We ran r2SCAN meta-GGA on La5PdSe4 [I4/mmm, No. 139] and found that its volume is 28 Å³ per atom.
When Mo3RaTe3 [P6_3/m, No. 176] is calculated with r2SCAN+rVV10, the volume is 27 Å³ per atom.
We ran a search for surface states (r2SCAN) on half-Heusler PtSnTh (remark: may differ on a face or cut of like energy) and found that its calculated reach of empty surface states into the gap is 0.17 eV, its calculated reach of filled surface states into the gap is 0.55 eV and its calculated part of the gap that surface states fill is 0.72 eV.
We ran RPBE on Al3Cu4 [R-3, No. 148] and found that its adsorption energy of N by RPBE is -0.08 eV.
We ran r2SCAN+rVV10 on CeScSi [I4/mmm, No. 139] and found that its elongation of the equilibrium shape is 1, its flatness of the equilibrium shape is 1.2, its share of the equilibrium shape on its main form of face is 32 %, its mean surface energy of the equilibrium shape is 1.26 J/m², its formation energy of a 5 nm particle is -0.393 eV per atom and its sphericity of the equilibrium shape is 0.94.
We ran r2SCAN+rVV10 on the wurtzite-derived Mg2N3Sb (0 1 0) surface and found that its surface energy is 1.7 J/m².
When BaCu3Al2 [Cmmm] is calculated with r2SCAN meta-GGA, the bulk modulus is 68 GPa.
We ran r2SCAN+rVV10 on Ga2Li3 [R-3m, No. 166] and found that its energy of formation is -0.3 eV per atom.
We ran HSE06+D3 on CaGeBr4 [R-3m] and found that its net moment is 0.0 μB per atom.
When Al10CoRh3 [P6_3/mmc, No. 194] is calculated with r2SCAN meta-GGA, the calculated band gap is 0.0 eV.
We ran r2SCAN+rVV10 on ilmenite-type MnGeO3 [R-3] and found that its largest atomic moment is 4.09 μB, its magnetisation is 0.00 T and its lead of parallel spins over the best other order is -61 meV per magnetic atom. As measured, MnGeO3 (R-3) has an ordered moment of 4.6 μB (for Mn, 4.2 K, time-of-flight neutron powder diffraction).
We ran r2SCAN meta-GGA on the Al2CuMn (1 0 2) surface [P4/mmm, No. 123] (remark: on (102), N next to Al, H to Mn) and found that its barrier to splitting adsorbed NH3 in r2SCAN is 1.08 eV, its barrier to splitting gaseous NH3 in r2SCAN is 0.45 eV and its transition-state energy for splitting NH3 in r2SCAN is 0.446 eV.
We ran r2SCAN+U+rVV10 on CuMgP2O7 [P-1] and found that its calculated band gap is 2.6 eV.
We ran r2SCAN+rVV10 on BeHgSe2 [Pna2_1, No. 33] and found that its energy of formation is -0.6 eV per atom.
When YGe3 [Cmcm] is calculated with r2SCAN meta-GGA, the net moment is 0.0 μB per atom.
When the B3Mo2NiW (1 3 0) surface [Cmcm, No. 63] (treated as non-magnetic) is calculated with r2SCAN meta-GGA, the surface energy is 3.1 J/m².